Simulation summary

Formula	Symmetry	System	Functional	Remark	Result	expt.
tetragonal Ru2Ge3	-	with r2SCAN cell and atomic positions	HSE06 with spin-orbit coupling	-	calculated least direct gap 0.77 eV	band gap = 0.34 eV (high-temperature, thermal gap)
γ-CuI	F-43m	-	BLYP	-	highest phonon at Γ with LO-TO splitting 120 cm⁻¹; LO phonon at Γ 120 cm⁻¹	zone-centre LO phonon = 18.7 meV (zincblende, 4 K)
tetragonal Pb2CsBr5	I4/mcm	-	PBE	-	elastic constant C33 12.1 GPa; elastic constant C44 5.6 GPa; elastic constant C66 12.9 GPa	-
MnWO4	P2/c	-	MS2	-	volume 11 Å³ per atom	volume = 11.58 Å³/atom (diffraction)
terbium(III) phosphate	I41/amd	-	BEEF-vdW	-	lattice constant a 7.012 Å; lattice constant c 6.098 Å	a = 6.931, c = 6.061 Å (diffraction)
ZrCuRbSe3	Cmcm	-	r2SCAN	-	calculated least direct gap 0.51 eV	band gap = 0.95 eV (diffuse reflectance)
barium gadolinium niobate	I4/m	-	HSEsol	of the electrons alone, at long wavelengths	refractive index 2.08; birefringence 0.0185	-
Cu2CeSi2	I4/mmm	-	vdW-DF2	-	volume 18 Å³ per atom	volume = 16.59 Å³/atom (198 K, diffraction)
SnP2S6	R3	-	PBEsol	-	calculated band gap 1.2 eV	band gap = 2.3 eV (layered rhombohedral R3, single crystal, UV-Vis-NIR transmission)
alpha-thorium dicarbide	-	-	PET-OMATPES (a learned potential that was trained on r²SCAN), at its own relaxed structure and not DFT's	-	energy of formation -0.4 eV per atom	formation enthalpy = -117 kJ/mol (α, monoclinic)
ferberite (ferrous tungstate)	-	-	HSE06+D3	D3 may have made this false	lattice constant a 4.704 Å; lattice constant b 5.679 Å; lattice constant c 4.926 Å; cell angle β 89.64 degrees	a = 4.725, b = 5.696, c = 4.95 Å (neutron powder diffraction, on the paper's own axes)
paraelectric antimony sulphoiodide	Pnma	-	r²SCAN+rVV10	-	static permittivity 120	SbSI (phase not stated): static permittivity = 2000 (273 K, at 100 kHz)